In the lab, bulk CdSnO3 (Pnma) shows a band gap of 3.0 eV (powder).
Q: What does HSE03 give for orthorhombic CdSnO3(001) surface (11.0 Å thick)?
A: The calculated minimum direct energy gap is 2.120 eV.